formula; symmetry; system; functional; result; lab value
orthorhombic Cs4InVP4; I222; +4.5% shear deformation between [010] and [100]; DFT-PBE; "strain energy per atom 3.241 meV/atom; σ_shear 0.640 GPa"; -
w-BN; -; -; DFT (LDA); volume per atom 5.7 Å³/atom; BN (F-43m): volume 5.91 Å³/atom (diffraction)
rhombohedral SnSb2O6; R3; -; DFT-HSE06; calculated smallest valence-to-conduction band gap at the same k-point 3.159 eV; -
monoclinic In3Ga3Al2N8; Cm; -; DFT-PBE; calculated smallest valence-to-conduction band gap at the same k-point 0.770 eV; -